First-principles data

When YScPt2Ga10 in Pmmm is calculated with DFT (PBEsol), the density of states within about 0.4 eV of the Fermi level is 0.338 states/eV per atom.
We ran DFT (PBEsol) on WZ GaAs and found that its volume is 23 Å³ per atom. In experiments on GaAs (F-43m), the volume is 22.59 Å³/atom (diffraction).
When Al3P2As in P3m1 is calculated with WC, the computed smallest direct gap is 2.407 eV.
When LiCl in P63mc (+1.5% shear strain between [0001] and [11-20]) is calculated with DFT (PBEsol), the static dielectric constant is 5. Experimentally, unstrained LiCl (Fm-3m) has a static permittivity of 11.05 (298 K, at 2 MHz).
When V3Ag3B in Fd-3m is calculated with DFT (PBE), the magnetic moment is 0.0 μB per atom.
We ran rSCAN on Li3TaO4 in Pmn21 (+1% axial strain in the [001] direction) and found that its computed smallest direct gap is 6.201 eV. In experiments on unstrained Li3TaO4 (alloy, Fm-3m), the smallest direct gap is 4.95 eV (diffuse reflectance).
When BaTiO3 in Amm2 (under biaxial strain of +3% in the (001) plane) is calculated with DFT-LDA, the computed band gap is 2.0 eV. As measured, unstrained BaTiO3 (perovskite, P4mm) has a band gap of 3.3 eV (approximate).
When In6N5P in P3m1 (under biaxial strain of -1.6% in the (0001) plane) is calculated with r2SCAN meta-GGA, the lattice constant a is 3.575 Å, the lattice constant c is 18.12 Å, the density is 6.540 g/cm³, the mean distance to the nearest neighbour is 2.187 Å, the shortest distance from P to its first shell of neighbours is 2.434 Å and the longest distance from P to its first shell of neighbours is 2.563 Å.
We ran DFT-LDA on MgCd2ZnO4 in P3m1 and found that its computed smallest direct gap is 0.302 eV.
When Y3Sc2InP6 in P3m1 is calculated with r2SCAN meta-GGA, the volume is 21 Å³ per atom.
We ran r2SCAN meta-GGA on beta-quartz SiO2 and found that its volume is 14 Å³ per atom. Experimentally, it has a volume of 13.23 Å³/atom (diffraction).
We ran PET-OMat-S+D3(BJ) (machine-learned potential) on 2H-InAs and found that its volume is 29 Å³ per atom. In the lab, InAs (F-43m) shows a volume of 27.79 Å³/atom (diffraction).